HSE06 hybrid DFT predicts that tetragonal Be<sub>4</sub>KP<sub>3</sub> (P4/mmm) has a calculated smallest direct gap of 1.65 eV and a calculated band gap with SOC of 1.30 eV.
GW (G0W0@r²SCAN) gives LiSr3TaO6 (R-3c) a calculated smallest direct gap of 6.12 eV, a spectral weight of the quasiparticle peak at the VBM of 0.77, a quasiparticle renormalization factor Z at the CBM of 0.83, a calculated band gap with SOC of 6.11 eV and a calculated direct gap E<sub>g</sub>,dir with spin-orbit coupling included of 6.11 eV.
HSE06 hybrid DFT gives triclinic AuCl<sub>6</sub>InK<sub>2</sub> (P1) a calculated smallest direct gap of 4.21 eV, a calculated band gap with SOC of 3.84 eV and a calculated direct gap E<sub>g</sub>,dir with spin-orbit coupling included of 4.05 eV.
HSE06 hybrid DFT predicts that K2Cu2NiF6 (C2/m) has a calculated smallest direct gap of 3.18 eV.
r²SCAN+rVV10 gives Rb2ZrCl8 (C2/m) a calculated smallest direct gap of 3.08 eV.
HSE06 hybrid DFT gives CuTaO3F (P-1) a calculated smallest direct gap of 4.32 eV and a calculated band gap with SOC of 4.19 eV.
HSE06 hybrid DFT gives monoclinic Ba<sub>4</sub>LaO<sub>12</sub>Ru<sub>3</sub> (Cm) a calculated smallest direct gap of 1.64 eV.
r²SCAN+rVV10 predicts that monoclinic Au<sub>2</sub>K<sub>2</sub>NpSe<sub>4</sub> (C2/m) has a calculated smallest direct gap of 0.53 eV and a calculated band gap with SOC of 0.27 eV.
HSE06 hybrid DFT gives trigonal Cs<sub>2</sub>F<sub>6</sub>GaLi (P-3m1) a calculated smallest direct gap of 8.81 eV and a calculated band gap with SOC of 8.81 eV.
HSE06 hybrid DFT gives triclinic C<sub>14</sub>H<sub>14</sub>N<sub>2</sub>O<sub>5</sub> (P-1) a calculated smallest direct gap of 3.43 eV and a calculated band gap with SOC of 3.38 eV.
HSE06 hybrid DFT predicts that monoclinic ClN<sub>3</sub>Sr (P2<sub>1</sub>/m) has a calculated smallest direct gap of 5.79 eV and a calculated band gap with SOC of 5.59 eV.
HSE06 hybrid DFT predicts that rhombohedral CsI<sub>8</sub>In<sub>2</sub>Rb (R-3) has a calculated smallest direct gap of 3.46 eV, a calculated band gap with SOC of 3.14 eV and a calculated direct gap E<sub>g</sub>,dir with spin-orbit coupling included of 3.14 eV.
HSE06 hybrid DFT gives trigonal BaBr<sub>6</sub>CeTl (P-31c) a calculated smallest direct gap of 4.69 eV.
In the lab, GeP2Zn (chalcopyrite, I-42d) shows a smallest direct gap of 2.37 eV (300 K, A transition, pseudodirect material) and a band gap of 2.1 eV. GW (G0W0@r²SCAN) predicts that tetragonal GeP<sub>2</sub>Zn (P-4m2) has a calculated smallest direct gap of 1.19 eV, a spectral weight of the quasiparticle peak at the VBM of 0.76, a quasiparticle renormalization factor Z at the CBM of 0.78, a calculated band gap with SOC of 0.99 eV and a calculated direct gap E<sub>g</sub>,dir with spin-orbit coupling included of 1.17 eV.
r²SCAN+U+rVV10 gives triclinic C<sub>7</sub>H<sub>13</sub>FeNO<sub>9</sub> (P-1) a calculated smallest direct gap of 1.35 eV.
Experimentally, Ba2In2O5 (Ima2) has an optical gap of 2.94 eV (at an unstated temperature, by diffuse reflectance spectroscopy, on a polycrystal). HSE06 hybrid DFT gives Ba2In2O5 (Ima2) a calculated smallest direct gap of 2.19 eV and a calculated band gap with SOC of 2.19 eV.